Benchmark for C12H20N6O2 (P-1)

### Volume
| source | value | notes |
|---|---|---|
| r2SCAN+rVV10 | 8.09 Å³/atom | calculated |
| measured | 8.45 Å³/atom | 101 K, diffraction |